First-principles data

Ga$_{2}$InO$_{6}$Y (P$\bar{3}$m1, No. 164) / PBE / cell volume per atom 12.4 Å3/atom
B$_{6}$Th (Pm$\bar{3}$m, No. 221) / r2SCAN+SOC / cell volume per atom 9.9 Å3/atom [lab value: volume = 9.94 Å³/atom (diffraction)]